{"formula": "Mg2Si", "sg": "Fm-3m", "case": "-1.2% uniaxial strain along [001]", "lab value": "unstrained Mg2Si (Fm-3m): highest zone-centre phonon = 267 cm⁻¹ (at 300 K)", "xc": "PET-OMAD-S (machine-learned potential)", "remark": "without LO-TO splitting", "highest-frequency Γ mode without LO–TO splitting [cm⁻¹]": 283}
{"formula": "germanium diselenide (GeSe₂)", "sg": "Pa3̄, cubic", "case": "constrained to the PbSe₂ lattice", "lab value": "unstrained GeSe2 (amorphous): optical gap = 2.18 eV (298 K, Tauc gap)", "xc": "r²SCAN", "theoretical band gap Eg [eV]": 0.61}
{"formula": "CrC₄", "sg": "P4/mnc, tetragonal", "xc": "GGA-PBEsol", "bulk modulus B0 [GPa]": 107}
{"formula": "lanthanum vanadate (LaVO₄)", "sg": "P4/nbm, tetragonal", "case": "at a pressure of 3 GPa", "lab value": "LaVO4 (monazite, P21/c) at ambient pressure: highest zone-centre phonon = 881 cm⁻¹ (infrared)", "xc": "GGA-PBEsol", "remark": "without LO-TO splitting", "highest-frequency Γ mode without LO–TO splitting [cm⁻¹]": 815}
{"formula": "Nb3Ru2Mo4", "sg": "P-3m1", "xc": "WC", "remark": "doubtful", "N(E) within ~0.2 eV of EF [states/eV per atom]": 0.994}
{"formula": "VRbOBr₄", "sg": "C2, monoclinic", "xc": "HSE", "remark": "doubtful", "average electron effective mass [m₀]": 3.26}
{"formula": "Zn₃Co₄Fe", "sg": "P4/mmm, tetragonal", "xc": "r²SCAN", "remark": "doubtful; without LO-TO splitting", "highest-frequency Γ mode without LO–TO splitting [cm⁻¹]": 293}
{"formula": "HfZr2C", "sg": "C2/c", "xc": "GGA-PBEsol", "N(E) within ~0.4 eV of EF [states/eV per atom]": 0.840, "maximum zone-centre vibrational frequency of the computational cell [cm⁻¹]": 588.4, "ΔH_mix relative to Zr₃C (Immm) and Hf₃C (Immm) [meV atom⁻¹]": 5.378}